DFT results

magnesium indium oxide (MgIn$_2$O$_4$) [Imma, orthorhombic] by r2SCAN meta-GGA -> LTC in the direction of easiest heat flow at 300 K from the phonon Boltzmann equation at the r2SCAN level 21.55 W/mK
intermetallic La$_4$Pt$_3$ [R-3c, rhombohedral] by r2SCAN meta-GGA -> net magnetization 0.0 μB per atom
Ca$_3$Al$_2$Si$_2$ (calcium aluminum silicide) [Immm, orthorhombic] by anisotropic Eliashberg theory in r²SCAN -> T$_c$ (anisotropic Eliashberg, r2SCAN) 0.0 K
intermetallic Sr$_2$CuGa [R3m, rhombohedral] by r2SCAN meta-GGA -> line resistivity at 8 nm linewidth and 300 K (square cross-section, r2SCAN with any spin-orbit coupling correction) 64.6 μΩ·cm, electron transport relaxation time τ$_{tr}$ at 300 K (Drude model, r2SCAN, incl. any SOC correction) 11.5 fs, phonon contribution to the resistivity at 77 K from Ziman's formula with the r2SCAN functional and any spin-orbit coupling (SOC) correction 9.12 μΩ·cm, r²SCAN intraband plasma frequency with spin-orbit coupling correction, if any 3.04 eV, (1/ρ)(dρ/dT) of the phonon-limited resistivity at 300 K in r2SCAN with any SOC correction 0.347 % per K, maximum-to-minimum directional resistivity ratio from r2SCAN with any spin-orbit coupling correction 1.47
PrTa$_3$O$_9$ (praseodymium tantalum oxide) [P2$_1$/m, monoclinic] by r2SCAN meta-GGA -> incompressibility 145 GPa
AgCuHgGeTe$_4$ [I-4, tetragonal], temperature: 300, mass of: Ge, mass: 300.0 by Boltzmann equation in r²SCAN, with Ge's mass set to 300 (remark: without scattering by electrons) -> average lattice thermal conductivity at 300 K (BTE, r2SCAN) with the atomic mass of one element changed 1.37 W/mK, r2SCAN Boltzmann-transport lattice thermal conductivity κ$_l$ along the best-conducting direction at 300 K after mass substitution on one element 1.40 W/mK, r2SCAN BTE phonon thermal conductivity κ$_{ph}$ in the direction of poorest heat conduction at 300 K, with one element assigned a different mass 1.32 W/mK, lattice thermal conductivity anisotropy κ$_{max}$/κ$_{min}$ at 300 K with one element's mass changed (BTE, r2SCAN) 1.06, κ$_{lat}$ (avg., isotopically pure, 300 K, r2SCAN-BTE, mass of one element modified) 1.38 W/mK, lattice thermal conductivity along the a axis at 300 K from the Boltzmann transport equation in r2SCAN with the atomic mass of one element changed 1.40 W/mK
Al$_2$Ti$_5$N$_3$ (aluminum titanium nitride) [R-3m, rhombohedral] by a learned potential, harmonic, on a structure that the potential relaxed and DFT didn't -> lowest zone-center optical phonon frequency (MLIP, imaginary shown as negative) 96 cm^-1, maximum phonon frequency at Γ from a machine-learned interatomic potential (no NAC) 616 cm^-1, phonon ω$_{min}$ over cell-doubling q (ML potential, < 0 if imaginary) 55 cm^-1, largest imaginary phonon frequency from a machine-learning potential (given as negative, 0 if none) 0 cm^-1, phonon ω$_{max}$ (MLIP) 632 cm^-1, mean phonon frequency ⟨ω⟩ (MLIP) 362 cm^-1
molybdenum diphosphide (MoP$_2$) [Cmc2$_1$, orthorhombic] by linear response in r²SCAN -> electron-phonon coupling strength 0.18
(110) ordered Mg$_{0.5}$Zn$_{0.5}$SiP$_2$ surface [I-4, tetragonal] by r2SCAN meta-GGA -> γ$_{surf}$ 0.9 J/m^2
Sc5O7 [C2/m], (311) surface by r2SCAN meta-GGA -> vacuum work function 1.4 eV
Pm$_2$SCl$_2$ [R-3m, rhombohedral] by r2SCAN meta-GGA -> width of the transparency window above the lowest plasmon 1.37 eV, energy width of the hyperbolic regime 1.58 eV, chroma 16, CIE L* 67, CIE a* 12, b* value -10
CaRhAs$_2$ (calcium rhodium arsenide) [Pnma, orthorhombic], (410) surface by r²SCAN+rVV10 -> vacuum work function 4.2 eV
Ba$_2$GeTe$_4$ [Ama2, orthorhombic] by HSE06 hybrid DFT -> ΔH$_f$ -1.2 eV/atom
Zn$_2$TaN$_3$ (zinc tantalum nitride) [Cmc2$_1$, orthorhombic] by r²SCAN+rVV10 -> net magnetization 0.0 μB per atom
(041) intermetallic HfBi surface [Cmcm, orthorhombic] by r2SCAN meta-GGA -> γ$_{surf}$ 0.8 J/m^2
BaSiN$_2$ [Cmce, orthorhombic] by r²SCAN+rVV10 -> shear elastic modulus 42 GPa, E-modulus 111 GPa
PdPtSi$_2$ (palladium platinum silicide) [P2$_1$/m, monoclinic], (101) surface by r2SCAN meta-GGA -> γ$_{surf}$ 1.4 J/m^2
kesterite-type Ag2ZnGeS4, (1 1 2)-oriented surface by r²SCAN+rVV10 -> γ$_{surf}$ 0.7 J/m^2
ScSbS3 [Pnma] by r²SCAN+rVV10 -> mass per unit volume 3.80 g/cm3, E$_{hull}$ (compound itself excluded from the hull) 1 meV atom⁻¹, cohesive energy (E$_{coh}$) 4.51 eV/atom
ErHPo [P-6m2], (10-11) surface by r2SCAN meta-GGA (remark: may be polar) -> γ$_{surf}$ 0.6 J/m^2
TcIr4 [I4/m], (120) surface by r2SCAN meta-GGA -> vacuum work function 4.7 eV
silver (Ag) [Fm-3m, cubic] by r2SCAN meta-GGA -> mass per unit volume 10.36 g/cm3, E$_{hull}$ (compound itself excluded from the hull) 2 meV atom⁻¹, cohesive energy (E$_{coh}$) 2.87 eV/atom, density of states at the Fermi level 0.26 per eV per atom [experimental value: density 10.5 g/cm³ (bulk), cohesive energy 284.6 kJ/mol (fcc)]
Cu2BeSnS4 [I-4] by HSE06 hybrid DFT -> calculated E$_g$^dir 1.75 eV
Sc$_3$S$_2$ (scandium sulfide) [R-3m, rhombohedral] by r²SCAN+rVV10, for the best-conducting or the mean polarisation (remark: above a zero of ε1 at 0.68 eV that is too damped to count) -> energy of the lowest-lying plasmon mode for the most conducting or the mean polarization 12.52 eV
Cs$_2$LiLa(BO$_3$)$_2$ [Pbcm, orthorhombic] by Boltzmann equation in the hybrid HSE06 -> off-diagonal share of the lattice thermal conductivity at 300 K in an HSE06 BTE calculation 41.78 %, ratio of κ$_L$ along the most conductive direction to that along the least conductive at 300 K (Boltzmann transport, HSE06) 1.67, phonon thermal conductivity κ$_{ph}$ in the direction where it is lowest, from the Boltzmann equation with HSE06 at 300 K 0.61 W/mK, average fractional linewidth Γ/ω at T = 300 K from the HSE06 phonon BTE 6.98 %, average lattice thermal conductivity at 300 K (HSE06) 0.799 W/mK
(10-11) intermetallic SrMg$_2$Bi$_2$ surface [P-3m1, trigonal] by r2SCAN meta-GGA -> γ$_{surf}$ 0.4 J/m^2
zircon-type scandium arsenate by HSE06 hybrid DFT -> average volume per atom 12 Å^3/atom
kesterite Ag$_2$ZnSiSe$_4$ by r2SCAN meta-GGA -> net magnetization 0.0 μB per atom
monticellite (calcium magnesium orthosilicate) [Pnma, orthorhombic] by r²SCAN, at 300 K with vibrations -> V(300 K) from r2SCAN with phonon contributions 12.31 Å^3/atom [experimental value: volume 12.20 Å³/atom (diffraction)]
intermetallic Mn$_3$FeAl$_4$ [P4/mmm, tetragonal] by r2SCAN meta-GGA -> ΔH$_f$ -0.3 eV/atom
MoBr2Cl3 [P-1] by r²SCAN+U+rVV10 with independent particles and r²SCAN+U+rVV10's gap, where absorption reaches 1 per μm (remark: by direct transitions alone, 0.12 eV above the indirect gap) -> photon energy at which the absorption coefficient reaches 1 μm⁻¹ 0.58 eV
Rb$_2$PdP$_2$ (rubidium palladium phosphide) [Cmcm, orthorhombic] by r2SCAN meta-GGA -> average volume per atom 29 Å^3/atom